Calculated properties

| Formula | Space group | Case | measured | Functional | Result |
|---|---|---|---|---|---|
| Sc-Cu compound ScCu | Pm-3m | using the ScAg cell parameters | - | GGA-PBEsol | electronic DOS in a window of about ±0.2 eV centered on the Fermi energy 0.779 states/eV per atom; mean magnitude of the group velocity on the Fermi surface 4.481 10⁵ m/s; shear modulus (VRH average) 29.66 GPa; E_Hill 73.52 GPa; elastic modulus C11 82.46 GPa; elastic modulus C12 29.31 GPa |
| CoAuAsO4 | P21/c | - | - | r²SCAN | magnetic moment per atom 0.00 μB/atom |
| Ni2BaGeAs | C2/m | ordered C2/m structure with 56% unlike-atom pairs | - | PET-OMat-S (machine-learned potential) | formation energy per atom -0.56 eV atom⁻¹ |
| Pd-Au compound PdAu | Pm-3m | - | - | GGA-PBEsol | formation energy per atom -0.06 eV atom⁻¹ |
| Na3H6TaO7 | R3 | +2.4% (0001) biaxial strain | - | HSE06 | calculated smallest valence-to-conduction band gap at the same k-point 6.082 eV |
| Hf-Zr-Fe-Al compound HfZrFe2Al2 | P-62m | - | - | PET-OMat-S (machine-learned potential) | elastic modulus C44 84.30 GPa; Poisson's ratio (Hill) 0.353; v_L (polycrystal) 4.999 km/s; speed of sound (shear waves, polycrystal) 2.380 km/s; elastic Debye temperature θ_D 319.1 K |
| Th2BiN2 | I4/mmm | - | volume = 22.62 Å³/atom (diffraction) | SCAN | atomic volume 23.2 Å³ per atom |
| In3GaBi4 | Pmm2 | +2.4% biaxial strain in the (100) plane | - | PBE+D4 | atomic volume 29.3 Å³ per atom |